First-principles data

Compound & Symmetry & Functional & Result & experiment \\
\hline
tetragonal Na1 Sb1 & I4$_1$/acd & HSE & volume per atom 30 A^3/atom & Na1 Sb1 (P21/c): volume = 29.80 Å³/atom (diffraction) \\
orthorhombic H1 N3 Si2 & Cmc2$_1$ & r²SCAN & net spin moment 0.0 μ_B/atom & - \\
hexagonal Ba2 Cr1 O6 Ru1 & P6$_3$mc & r²SCAN & heat of formation -2.4 eV per atom & - \\
triclinic Cd1 F2 Mn1 O1 & P-1 & r²SCAN+U & volume per atom 14 A^3/atom & - \\
rhombohedral Lu1 O6 Pb2 Sb1 & R3 & HSE & computed smallest direct band-gap energy E$_g$,dir 4.13 eV & - \\
orthorhombic Al1 Li2 Ni1 O4 & Imma & r²SCAN & volume per atom 8 A^3/atom & - \\
cubic Rh5 Sr8 & Pm-3m & r²SCAN & volume per atom 29 A^3/atom & - \\
AgCa2SbSe4 & Cmmm & r²SCAN+rVV10 & crystallographic density D$_x$ 5.25 g cm⁻³; signed distance to the hull of all other phases (positive above) 20 meV/atom; E$_{coh}$ 3.91 eV per atom & - \\